DFT results

1. Pb2BaAs2O8 (P1), ε_biax = -2% in the (010) plane: SevenNet-l3i5 (machine-learned potential) mean atomic volume 16.1 Å³ per atom
2. MoWSe2Te2 (P3m1), ε_biax = +0.75% in the (0001) plane: PBE+D3(BJ) mean atomic volume 22.1 Å³ per atom
3. Cu2FeSnS4 (Fmm2), +3% biaxial strain in the (001) plane: PBE mean atomic volume 20.5 Å³ per atom [lab value: unstrained Cu2FeSnS4 (P-42m): volume 19.84 Å³/atom (diffraction)]
4. SnGe6C (P3m1), +3% [0001] uniaxial strain: PET-MAD-S 1.6 (machine-learned potential) mean atomic volume 21.5 Å³ per atom
5. Hf5C3Si2 (C2/m), pressurized to 3 GPa: r²SCAN mean atomic volume 14.7 Å³ per atom
6. tungstenite (tungsten disulfide) (P6_3/mmc): LDA mean atomic volume 16.9 Å³ per atom [lab value: volume 17.68 Å³/atom (diffraction)]
7. alpha-quartz germanium dioxide (P3_221): PBEsol mean atomic volume 13.6 Å³ per atom [lab value: volume 13.54 Å³/atom (298 K, diffraction)]
8. sinoite (disilicon dinitride oxide), pressurized to 5 GPa: PET-OMAD-S (machine-learned potential) mean atomic volume 11.4 Å³ per atom [lab value: Si2N2O (Cmc21) at ambient pressure: volume 11.82 Å³/atom (diffraction)]
9. rock-salt GeS (Fm-3m): MACE-MPA-0 (machine-learned potential) mean atomic volume 20.3 Å³ per atom [lab value: GeS (Pnma): volume 20.48 Å³/atom (diffraction)]
10. ZnCd5Te6 (P3m1), ε_biax = +0.75% in the (11-20) plane: bond-order (force field) mean atomic volume 33.2 Å³ per atom
11. pyrite-type TiO2 (Pa-3), at 3 GPa: GFN1-xTB (tight binding) mean atomic volume 8.4 Å³ per atom [lab value: TiO2 (P42/mnm) at ambient pressure: volume 10.41 Å³/atom (diffraction)]
12. CrMoSi2 (P2_1): PET-OMat-S (machine-learned potential) mean atomic volume 13.4 Å³ per atom
13. La2TiGaO6 (P4/mmm): MACE-MPA-0 (machine-learned potential) mean atomic volume 12.2 Å³ per atom
14. Sn2Si3Ge5 (Imm2), +1.5% uniaxial strain along [010]: r²SCAN mean atomic volume 24.2 Å³ per atom
15. marcasite-type ruthenium diphosphide, ε_biax = +3% in the (100) plane: PBEsol mean atomic volume 14.9 Å³ per atom [lab value: unstrained RuP2 (Pnnm): volume 14.42 Å³/atom (diffraction)]
16. fcc Ir (Fm-3m): r²SCAN mean atomic volume 14.3 Å³ per atom [lab value: volume 14.15 Å³/atom (diffraction)]
17. CoCr2O4 (F-43m), -2.25% biaxial strain in the (111) plane: rigid-ion Morse (force field) mean atomic volume 10.2 Å³ per atom [lab value: unstrained CoCr2O4 (Fd-3m): volume 10.34 Å³/atom (diffraction)]
18. WMo3Si8 (Immm), ε_biax = +1% in the (010) plane: PBE mean atomic volume 13.8 Å³ per atom
19. CuAu-ordered AlGaAs2, ε_biax = -0.5% in the (001) plane: GFN1-xTB (tight binding) mean atomic volume 22.7 Å³ per atom
20. Cd3ZnSe4 (I-42m): CHGNet 0.3.0+D3(BJ) (machine-learned potential) mean atomic volume 25.1 Å³ per atom
21. Ge2InSbTe5 (P3m1), -3% [1-100] uniaxial strain: rVV10 mean atomic volume 31.2 Å³ per atom
22. Ti2HfSr3O9 (P4/mmm): r²SCAN mean atomic volume 12.7 Å³ per atom
23. ScTi4TaGa8 (C2/m), -1% uniaxial strain along [001]: PBE mean atomic volume 16.5 Å³ per atom
24. ZnCdO2 (P3m1), -2% [0001] uniaxial strain: PBEsol mean atomic volume 13.9 Å³ per atom